DFT results

compound	space group	method	remark	net spin moment [Bohr magnetons per atom]	experimental value
Ti2PSe2	R-3m, no. 166	r²SCAN+rVV10	-	0.00	-
Bi16FeSn15O56	C2/m	DFT-PBEsol	the magnetic order is undecided	0.05	-
Ca3Ni3Zn	Cmcm	r²SCAN+rVV10	-	0.00	-
lanthanum(III) oxide	R-3, no. 148	DFT-r2SCAN	-	0.00	-
ScPd	Pm-3m, no. 221	DFT-r2SCAN	-	0.00	-
Ca16TiSn15O48	P-1, no. 2	r²SCANh	-	0.00	-
ScMoO4	P-1, no. 2	r²SCANh	-	0.00	-
Heusler Ni2TiGa	Fm-3m	DFT-r2SCAN	-	0.00	-
AcAu2Cd4	I4/mmm, no. 139	DFT-r2SCAN	-	0.00	-
EuY2O4	Fd-3m, no. 227	r²SCAN+rVV10	-	0.00	-
Mn3FeGe2	Amm2, no. 38	DFT-r2SCAN	-	0.00	-
Zr5GaSn3	P63/mcm, no. 193	DFT-r2SCAN	-	0.00	-
As16S17	P1, no. 1	DFT-HSE06	-	0.00	-
HgCr2Se4	Fd-3m	DFT-r2SCAN	-	0.86	net moment = 0.857 μB/atom (give or take 0.1, at 2 K, by magnetometry, on a single crystal)
Ca2HgZn2Se5	I-4m2, no. 119	r²SCAN+rVV10	-	0.00	-
VMo12Si23	P1, no. 1	DFT-r2SCAN	the magnetic order is undecided	0.03	-